DFT results

* tantalum(V) oxide (Ta2O5) (Cmmm): PET-OMAD-S (machine-learned potential) atomic volume 13.8 Å^3/atom [measured: Ta2O5 (Pmmm): volume 12.73 Å³/atom (diffraction)]
* CsYHgSe3 (Cmcm): PBEsol atomic volume 30.5 Å^3/atom [measured: volume 30.65 Å³/atom (153 K, diffraction)]
* YCdInO4 (R3m): r2SCAN atomic volume 15.1 Å^3/atom
* Fe2GeSi (P-6m2): PBEsol atomic volume 13.1 Å^3/atom
* beta-lutetium disilicate, +2.4% uniaxial strain along [100]: PET-OMat-S (machine-learned potential) atomic volume 12.8 Å^3/atom [measured: unstrained Lu2Si2O7 (C2/m): volume 12.51 Å³/atom (293 K, diffraction)]
* hexagonal nickel(II) selenide (P63/mmc): PBEsol atomic volume 14.7 Å^3/atom [measured: volume 15.51 Å³/atom (diffraction)]
* hafnium zirconate (HfZrO4) (P21), -2.4% biaxial strain in the (001) plane: CHGNet 0.3.0+D3(BJ) (machine-learned potential) atomic volume 11.6 Å^3/atom
* wurtzite aluminium arsenide (P63mc), -1.5% biaxial strain in the (0001) plane: r2SCAN atomic volume 22.3 Å^3/atom [measured: unstrained AlAs (F-43m): volume 22.67 Å³/atom (diffraction)]
* KLaZr2O6 (I-42m), at 3 GPa: PBEsol+D3(BJ) atomic volume 13.2 Å^3/atom
* HfTiSi2O8 (Pmmm): PET-OMAD-S+D3(BJ) (machine-learned potential) atomic volume 9.6 Å^3/atom
* InCu3O2 (Pmma), at 8 GPa: r2SCAN atomic volume 13.0 Å^3/atom
* Cd2Zn2S3Se (P3m1): PBEsol atomic volume 22.7 Å^3/atom
* MnFeNi (P3m1): PBE atomic volume 10.7 Å^3/atom
* TaMo (Pm-3m): SevenNet-l3i5 (machine-learned potential) atomic volume 16.9 Å^3/atom
* BST 50/50 (BaSrTi2O6) (Amm2): PET-MAD-S 1.6 (machine-learned potential) atomic volume 12.4 Å^3/atom
* Hg2O (Pn-3m): PET-OMAD-S (machine-learned potential) atomic volume 22.0 Å^3/atom
* alpha-quartz silicon dioxide (P3221): PET-OMat-S+D3(BJ) (machine-learned potential) atomic volume 12.6 Å^3/atom [measured: volume 12.58 Å³/atom (diffraction)]
* AgCuIn (Imma): MACE-MPA-0 (machine-learned potential) atomic volume 18.1 Å^3/atom
* CdZnS2 (P3m1): PBE atomic volume 23.1 Å^3/atom
* CoNiSi2 (Pmn21), +2% biaxial strain in the (001) plane: PBEsol atomic volume 11.8 Å^3/atom
* TlCrF5 (Pmn21): PBE+U atomic volume 16.4 Å^3/atom
* LaPt2Si2 (P4/nmm): PET-OMat-S (machine-learned potential) atomic volume 18.5 Å^3/atom
* W4S3Se4Te (Cm), -0.8% uniaxial strain along [010]: rev-vdW-DF2 atomic volume 20.2 Å^3/atom
* CuPd5P2As2 (Fmm2), -2.4% biaxial strain in the (010) plane: PET-OMat-S (machine-learned potential) atomic volume 17.9 Å^3/atom
* Si2GeSn (P3m1), -0.8% uniaxial strain along [11-20]: PBE atomic volume 24.9 Å^3/atom
* Ge4SSeTe2 (Pm), -1% biaxial strain in the (010) plane: PBEsol atomic volume 23.4 Å^3/atom
* magnesium sulphide (MgS) (P63mc): PBEsol atomic volume 22.6 Å^3/atom [measured: MgS (Fm-3m): volume 17.61 Å³/atom (diffraction)]
* Al2NP (P3m1), -1% biaxial strain in the (11-20) plane: PBE atomic volume 15.1 Å^3/atom
* thallium bismuth disulfide (TlBiS2) (R-3m), at 1 GPa: r2SCAN atomic volume 26.7 Å^3/atom [measured: TlBiS2 (R-3m) at ambient pressure: volume 26.59 Å³/atom (295 K, diffraction)]
* GeSi4C4Sn (P3m1): GFN1-xTB (tight binding) atomic volume 13.6 Å^3/atom
* rocksalt barium monoselenide (Fm-3m): r2SCAN atomic volume 36.9 Å^3/atom [measured: volume 35.94 Å³/atom (diffraction)]
* caesium selenide (Cs2Se) (P63/mmc): r2SCAN atomic volume 41.8 Å^3/atom